Zr3TiSb5 (space group P63/mcm), (10-10) surface, slab: large / learned potential, on a structure that it relaxed and DFT didn't / machine-learning force field (MLFF) adsorption energy ΔE$_{ads}$ of H at a geometry relaxed only with the MLFF 0.16 eV
MnCo$_{3}$ (space group #225) / r2SCAN / maximum local moment m$_{max}$ 3.36 μ_B / net magnetization 2.30 T / abs(P(E$_{F}$)) 55 % / ferromagnetic stabilization energy relative to the lowest competing magnetic order 200 meV per magnetic atom [experiment: Co0.75Mn0.25 (alloy, Fm-3m): ordered moment = 0.6 μB (for Co, average moment), saturation moment per atom = 0.5 μB (magnetisation)]
CsGaPo$_{2}$ (space group #140) / HSE06 / formation energy per atom -0.66 eV atom⁻¹
TlCeSe$_{2}$ (space group #166) / r2SCAN (remark: the magnetic order is undecided) / maximum local moment m$_{max}$ 1.02 μ_B / net magnetization 0.00 T / ferromagnetic stabilization energy relative to the lowest competing magnetic order -1 meV per magnetic atom
Rb2GeCl4 (space group Pnma), (102) surface / r²SCAN+rVV10 / surface energy per unit area 0.24 J m⁻²
CsSnIO6 (space group P312) / r2SCAN / electronic contribution to the dielectric constant from r2SCAN 2.82
Ca4Fe14O25 (space group P321), (01-13) surface / r²SCAN+U (remark: may be polar) / surface energy per unit area 1.29 J m⁻²
LaAgO$_{2}$ (space group #166) / r2SCAN / formation energy per atom -2.38 eV atom⁻¹
Ba2SrCaU4Pt8 (space group Cmm2) / r2SCAN / formation energy per atom -0.86 eV atom⁻¹
aluminium monoxycarbide (space group #33) / r2SCAN / shear modulus 92 GPa / E 233 GPa
Mn$_{7}$Al$_{6}$B$_{28}$ (space group #175) / r2SCAN / formation energy per atom -0.16 eV atom⁻¹
NaSr2YMg8N8 (space group C2/m) / r2SCAN / bulk modulus 107 GPa
SiB38N37 (space group P3) / r2SCAN / mean atomic volume 10.8 Å³ per atom
tetragonal hafnium dioxide / r2SCAN / average surface energy γ$_{avg}$ of the Wulff particle 1.34 J m⁻² / dominant facet family's share of the equilibrium crystal shape (ECS) area 43 % / equilibrium crystal shape (ECS) flatness 1.25 / elongation of the Wulff shape 1 / Wulff shape sphericity Ψ 0.91 / energy of formation of a 5 nm nanocrystal -3.632 eV atom⁻¹
KIr$_{4}$GaAl$_{2}$Ge (space group #129) / r²SCAN+rVV10 / shear modulus 43 GPa / E 104 GPa
Y$_{5}$Ta$_{2}$O$_{12}$(001) slab (space group #12) / r²SCAN+rVV10 / surface energy per unit area 1.42 J m⁻²